Calculated properties

We ran GGA-PBE on rhombohedral FeBi2AlO6 [R3] (using the ScBi2FeO6 cell parameters) and found that its max. atomic spin moment ms is 3.699 Bohr magnetons. We ran GGA-PBEsol on orthorhombic Nb2TaCN2 [Imm2] (biaxially strained by +1.5% in the (001) plane) and found that its V/N is 10.9 Å3/atom. When 1T-HfSe2 [P-3m1] (-1.6% uniaxial strain along [11-20]) is calculated with PBE+D3(BJ), the V/N is 23.9 Å3/atom. We ran LDA on tetragonal HgAuAgSiSe4 [I-4] (remark: doubtful) and found that its mass per unit volume is 7.220 g/cm^3. We ran vdW-DF on orthorhombic calcium fluoride and found that its lowest zone-center optical phonon frequency (negative if imaginary) is 86.43 cm-1. We ran PET-MAD-S 1.6+D3(BJ) (machine-learned potential) on trigonal Bi3Te2Se [P3m1] and found that its stiffness matrix element C44 is 20.82 GPa. When tetragonal Ni2NH [P-4m2] (P = 8 GPa) is calculated with r²SCAN, the mean carrier speed at the Fermi energy is 1.806 10⁵ m/s. When monoclinic ordered Hf0.75Ti0.25S2 [P2/m] (biaxially strained by +1.5% in the (001) plane) is calculated with GLLB-SC (remark: doubtful), the me* is 0.83 mₑ. We ran GFN1-xTB (tight binding) on rhombohedral Co3IrSi4 [R3] (+1% strain applied along the [0001] axis) and found that its strain-induced change in total energy is 0.606 meV/atom and its uniaxial normal stress (compression negative) is 1.489 GPa. When a two-dimensional structure of ordered TiS0.5Se1.5 (+1.5% in-plane uniaxial strain perpendicular to the shortest lattice vector, other dimensions fixed) is calculated with r²SCAN, the calculated band gap is 0.00 eV. When orthorhombic TaTiC2 [Pmmn] ([001]–[100] shear strain: +3%) is calculated with PET-MAD-S 1.6 (machine-learned potential), the strain-induced change in total energy is 6.833 meV/atom and the shear component of the stress tensor is 6.992 GPa. We ran GGA-PBEsol on monoclinic Bi2Sn2Ni3 [C2/m] and found that its formation enthalpy is -0.13 eV atom⁻¹. When hexagonal bismuth disulfide [P63/mmc] is calculated with PET-OMat-S (machine-learned potential) (remark: doubtful: it includes the strain energy of another functional's geometry), the formation enthalpy is 0.11 eV atom⁻¹. We ran WC on cubic InNa3 [Fm-3m] (using the Na3Hg cell parameters) and found that its DOS within ~0.2 eV of EF is 0.566 states/eV per atom and its mean carrier speed at the Fermi energy is 6.354 10⁵ m/s. When tetragonal NiCuSrAs2 [I-4m2] is calculated with r²SCAN, the DOS within ~0.2 eV of EF is 0.360 states/eV per atom. When hexagonal AuLuGe [P63mc] (+1.5% strain applied along the [11-20] axis) is calculated with GGA-PBE (remark: doubtful), the DOS within ~0.2 eV of EF is 0.150 states/eV per atom. When trigonal WNbC [P3m1] (-0.5% strain applied along the [11-20] axis) is calculated with vdW-DF-C09, the calculated band gap is 0.00 eV. We ran PET-MAD-S 1.6+D3(BJ) (machine-learned potential) on tetragonal Al2InP3 [I-4m2] (using the InAl2As3 cell parameters) and found that its arithmetic mean of the Voigt and Reuss shear moduli is 38.93 GPa, its Young's modulus (Voigt–Reuss–Hill average) is 93.08 GPa, its stiffness matrix element C11 is 108.8 GPa, its stiffness matrix element C12 is 11.83 GPa, its stiffness matrix element C13 is 32.27 GPa and its stiffness matrix element C33 is 88.12 GPa. When orthorhombic W3NbC2N2 [Pmm2] is calculated with GGA-PBEsol, the DOS within ~0.2 eV of EF is 0.209 states/eV per atom. We ran r²SCAN on YScGaN3 [P3m1] and found that its stiffness matrix element C11 is 301.6 GPa, its stiffness matrix element C12 is 186.9 GPa, its stiffness matrix element C13 is 98.05 GPa, its stiffness matrix element C33 is 399.9 GPa and its stiffness matrix element C44 is 58.63 GPa. We ran vdW-DF on pyrite-type osmium disulfide [Pa-3] (remark: doubtful) and found that its DOS within ~0.4 eV of EF is 0.077 states/eV per atom. When orthorhombic WNbO5 [Amm2] is calculated with GGA-PBEsol, the formation enthalpy is -2.42 eV atom⁻¹. When monoclinic ordered Sn0.25Ge0.375Si0.375 [Cm] (+0.5% strain applied along the [100] axis) is calculated with GGA-PBE, the maximum first-shell Ge–neighbour separation r_max is 2.673 Å and the average lateral strain is -0.091 %. When a sheet of GeSSe is calculated with HSEsol, the calculated minimum vertical band gap is 1.342 eV. We ran r²SCAN+D4 on orthorhombic magnesium aluminate [Imma] (biaxially strained by +2.4% in the (010) plane) and found that its strain-induced change in total energy is 15.04 meV/atom and its average in-plane stress (σxx + σyy)/2 (tensile > 0) is 10.57 GPa. When tetragonal sodium lanthanum titanate [P4/mmm] is calculated with GGA-PBEsol, the calculated band gap is 1.91 eV. We ran GGA-PBEsol on monoclinic Si8C3Ge5 [Cm] (biaxially strained by +1.2% in the (001) plane) and found that its lattice parameter a is 24.14 Å, its lattice parameter b is 3.557 Å, its cell parameter along the c axis is 6.248 Å, its mass per unit volume is 3.879 g/cm^3, its mean distance to the closest neighbouring atom is 2.128 Å and its min. C–1NN distance is 1.908 Å. When rhombohedral AlGa2ScS6 [R3] is calculated with LDA, the V/N is 18.0 Å3/atom. When orthorhombic GaInScN3 [Imm2] (biaxially strained by +1.2% in the (001) plane) is calculated with GGA-PBEsol, the maximum first-shell Ga–neighbour separation r_max is 1.997 Å and the strain perpendicular to the (001) plane is -1.636 %. When monoclinic lutetium tantalate [P21] is calculated with MACE-MPA-0 (machine-learned potential), the lowest zone-center optical phonon frequency (negative if imaginary) is 98.73 cm-1. We ran PET-MAD-S 1.6+D3(BJ) (machine-learned potential) on tetragonal Hf4Sr2PbBaO12 [I4/mmm] (P = 15 GPa) and found that its V/N is 13.0 Å3/atom. We ran GGA-PBEsol on rhombohedral silver chromium disulfide [R3m] (biaxially strained by -1% in the (0001) plane) and found that its lattice parameter a is 3.441 Å, its cell parameter along the c axis is 20.16 Å, its mass per unit volume is 5.399 g/cm^3, its mean distance to the closest neighbouring atom is 2.368 Å, its min. Cr–1NN distance is 2.345 Å and its maximum first-shell Cr–neighbour separation r_max is 2.397 Å. Experimentally, unstrained AgCrS2 (R3m) has a = 3.488, c = 20.414 Å (4 K, diffraction).